DFT results

At the r2SCAN level, B(C) in Zr2CSn MAX phase (P6_3/mmc, #194) (1 in 8) shows a density of states within about 0.4 eV of the Fermi energy of 0.362 states/eV per atom. At the PET-OMAD-S (machine-learned potential) level, the (001) surface plane of KSbS2 (C2/c, #15) (11.7 Å film) shows a γ_surf of 0.18 J m⁻². According to LDA, a neutral B vacancy (next to 2 B and 1 C) in CsB3C5 (Amm2) (36-atom cell, from the pure elements) (remark: doubtful: it includes the strain energy of another functional's geometry) has a defect formation enthalpy ΔHf of 2.54 eV. According to PBEsol, neutral Ge(Si) (next to 4 Ge, 3 Nb, 1 Si and 2 W) in NbWGeSi3 (Pm, #6) (24-atom cell) has a mean outward relaxation of the nearest neighbours around the defect of 0.019 Å and a greatest distance moved by any host atom of 0.030 Å. At the PBE level, the (110) surface of TiGeSi (F222) (6.4 Å film) shows an average nearest-neighbor distance of 2.477 Å, a vertical distance between the film's topmost and bottommost nuclei of 6.023 Å and a minimum distance between any two atoms of 2.426 Å. At the PBEsol level, the (100) surface of rutile CrO2 (P42/mnm) (6.6 Å film) shows a density of states within about 0.2 eV of the Fermi energy of 0.409 states/eV per atom, a spin polarisation near the Fermi level of 99.63 % and a largest atomic spin magnetic moment of 2.325 μ_B. At the HSE06@PBE level, Y2HfO5 (Cmcm, #63) shows a computed band gap Eg of 5.84 eV. At the HSE06@PBE level, Sb(Te) in a sheet of InTeI (12.5% Sb) (remark: doubtful) shows a M_tot per cell of 1 μ_B. At the r2SCAN level, the (100) surface plane of orthorhombic IrSi (5.6 Å film) shows a vacuum work function of 5.23 eV. Experiment gives IrSi (Pnma) a work function of 5.08 eV (photoemission in UHV). According to PBEsol+D3(BJ), a sheet of In8Te2Se5S (Pm) (1 layer) has an ionization energy of 5.87 eV. At the PBE level, a neutral Li interstitial in SnGe3Si2N8 (Imm2) (28-atom cell, from the pure elements) shows a defect formation enthalpy ΔHf of 2.50 eV. At the PBEsol level, N(O) (next to 3 Mg and 1 Zn) in ordered Mg0.4Zn0.6O (Imm2, #44) (20% N) (remark: doubtful: the moment doesn't fit the electron count, so bands are partly filled on this k-mesh) shows a M_tot per cell of 0.714 μ_B and a largest atomic spin magnetic moment of 0.353 μ_B. According to PBEsol, the (11-20) surface of Zn5Se2Te3 (R3m) (8.4 Å film) has a γ_surf of 0.31 J m⁻². According to PBE, P substituting for Se in a sheet of ZrSe2 (12.5% P) has a computed widest band gap in the vicinity of the Fermi level of 0.227 eV and a computed electronic gap between occupied and empty levels of 0.000 eV. At the PBEsol level, Mo-site vanadium (next to 8 Al and 4 Cu) in Mo2CuAl5 (P4/mmm, #123) (25% V) (remark: doubtful) shows a density of states within about 0.4 eV of the Fermi energy of 0.320 states/eV per atom. According to PBEsol, the (100) surface plane of Cu3Al2 (C2/m, #12) (7.1 Å film) has a density of states within about 0.2 eV of the Fermi energy of 0.344 states/eV per atom.